DFT-LDA gives Ba2InSbSe5 [Cmc21] (+3% biaxial strain in the (001) plane) a lattice parameter along the a axis of 4.385 Å, a unit-cell edge length b of 19.32 Å, a c-axis length of 12.47 Å, a ρ of 5.696 g cm⁻³, an avg. NN distance rNN of 2.779 Å and a shortest Ba nearest-neighbour distance of 3.266 Å. Experimentally, Ba2InSbSe5 (Cmc21) has a = 4.305, b = 18.968, c = 13.034 Å (153 K, X-ray diffraction, on the paper's own axes). Experimentally, unstrained Ba2InSbSe5 (orthorhombic) has a density of 5.65 g/cm³ (153 K, calculated from X-ray cell).
GGA-PBEsol gives Ba₃TaTi₂O₉ [Cmmm, No. 65] (under uniaxial strain of +0.5% in the [001] direction) a lattice parameter along the a axis of 5.665 Å, a unit-cell edge length b of 16.99 Å, a c-axis length of 4.031 Å, a ρ of 7.126 g cm⁻³, an avg. NN distance rNN of 2.151 Å and a shortest Ti nearest-neighbour distance of 1.977 Å.
GGA-PBE predicts that Tb2Cr17B2 [C2/m] has a lattice parameter along the a axis of 9.881 Å, a unit-cell edge length b of 8.451 Å, a c-axis length of 6.623 Å and an interaxial angle β in the conventional cell of 97.40 °.
GGA-PBEsol gives YInGa₄Al₂N₈ [Pm, No. 6] (under uniaxial strain of -1.2% in the [100] direction) a lattice parameter along the a axis of 5.632 Å, a unit-cell edge length b of 3.278 Å, a c-axis length of 10.66 Å, a ρ of 5.474 g cm⁻³, an avg. NN distance rNN of 1.941 Å and a shortest Y nearest-neighbour distance of 2.118 Å.
GGA-PBEsol predicts that Rb2AgMnF6 [Fm-3m] (-0.8% uniaxial strain along [111]) has a lattice parameter along the a axis of 8.570 Å, a ρ of 4.725 g cm⁻³, an avg. NN distance rNN of 2.196 Å, a shortest Rb nearest-neighbour distance of 3.018 Å, a maximum first-shell bond length around rubidium of 3.048 Å and a mean transverse normal strain of 0.310 %.
PBE+D3(BJ) predicts that HfSSe [P2₁/m, No. 11] (under uniaxial strain of +0.8% in the [001] direction) has a lattice parameter along the a axis of 5.963 Å, a unit-cell edge length b of 3.655 Å, a c-axis length of 6.374 Å, a ρ of 6.923 g cm⁻³, an avg. NN distance rNN of 2.576 Å and a shortest Hf nearest-neighbour distance of 2.530 Å.
DFT-LDA predicts that Hg₃ZnTe₄ [P4̄m2, No. 115] (+1.2% equibiaxial strain in (001)) has a lattice parameter along the a axis of 4.531 Å, a c-axis length of 12.52 Å, a ρ of 7.606 g cm⁻³, an avg. NN distance rNN of 2.736 Å, a shortest Zn nearest-neighbour distance of 2.646 Å and a maximum first-shell bond length around zinc of 2.646 Å.
r2SCAN meta-GGA predicts that orthorhombic ruthenium diboride (under uniaxial strain of +1% in the [001] direction) has a lattice parameter along the a axis of 2.866 Å, a unit-cell edge length b of 4.631 Å, a c-axis length of 4.077 Å, a ρ of 7.530 g cm⁻³, an avg. NN distance rNN of 1.932 Å and a shortest Ru nearest-neighbour distance of 2.168 Å. As measured, RuB2 (Pmmn) has a = 2.866 Å (powder XRD, on the paper's own axes). As measured, unstrained RuB2 (Pmmn) has a density of 7.567 g/cm³ (X-ray).
GGA-PBEsol predicts that PtNiGeSi [Pm, No. 6] (+1% equibiaxial strain in (100)) has a lattice parameter along the a axis of 5.374 Å, a unit-cell edge length b of 3.529 Å, a c-axis length of 5.972 Å, a ρ of 10.39 g cm⁻³, an avg. NN distance rNN of 2.360 Å and a shortest Ge nearest-neighbour distance of 2.383 Å.
rev-vdW-DF2 gives Ge₈SSe₇ [Pm, No. 6] a lattice parameter along the a axis of 8.734 Å, a unit-cell edge length b of 3.872 Å, a c-axis length of 11.01 Å, a ρ of 5.199 g cm⁻³, an avg. NN distance rNN of 2.563 Å and an interaxial angle β in the conventional cell of 90.15 °.
GGA-PBE gives cubic Y2O3 [Ia-3] a lattice parameter along the a axis of 10.66 Å, a ρ of 4.955 g cm⁻³, an avg. NN distance rNN of 2.263 Å and a d_min(Y–any atom) of 2.260 Å. When it is measured, a = 10.604 Å (bixbyite) and the density is 5.04 g/cm³ (bixbyite).
GGA-PBEsol predicts that AuCu5Sn6 [C2/m] (+1% uniaxial strain along [100]) has a lattice parameter along the a axis of 21.83 Å, a unit-cell edge length b of 4.126 Å, a c-axis length of 5.092 Å, a ρ of 8.885 g cm⁻³, an avg. NN distance rNN of 2.613 Å and a shortest Au nearest-neighbour distance of 2.546 Å.
GGA-PBEsol predicts that In₂GaAlSbAs₃ [Cm, No. 8] (under uniaxial strain of -1.5% in the [100] direction) has a lattice parameter along the a axis of 13.88 Å, a unit-cell edge length b of 4.243 Å, a c-axis length of 7.362 Å, a ρ of 5.231 g cm⁻³, an avg. NN distance rNN of 2.538 Å and a shortest Al nearest-neighbour distance of 2.447 Å.
r2SCAN meta-GGA gives InGa₂P₂As [Cm, No. 8] a lattice parameter along the a axis of 13.27 Å, a unit-cell edge length b of 4.001 Å, a c-axis length of 5.687 Å, a ρ of 4.755 g cm⁻³, an avg. NN distance rNN of 2.405 Å and an interaxial angle β in the conventional cell of 115.2 °.
GGA-PBEsol gives Fe3AlH [Pm-3m] (no spin) a lattice parameter along the a axis of 3.563 Å, a ρ of 7.176 g cm⁻³ and an avg. NN distance rNN of 1.929 Å.
GGA-PBE predicts that AlB2-type zirconium diboride (-2.4% equibiaxial strain in (0001)) has a lattice parameter along the a axis of 3.092 Å, a c-axis length of 3.584 Å, a ρ of 6.314 g cm⁻³, an avg. NN distance rNN of 2.033 Å, a shortest B nearest-neighbour distance of 1.785 Å and a maximum first-shell bond length around boron of 1.785 Å. In the lab, unstrained ZrB2 (C32, P6/mmm) shows a = 3.169, c = 3.532 Å. In the lab, unstrained ZrB2 (P6/mmm) shows a density of 6.1 g/cm³ (pore-free).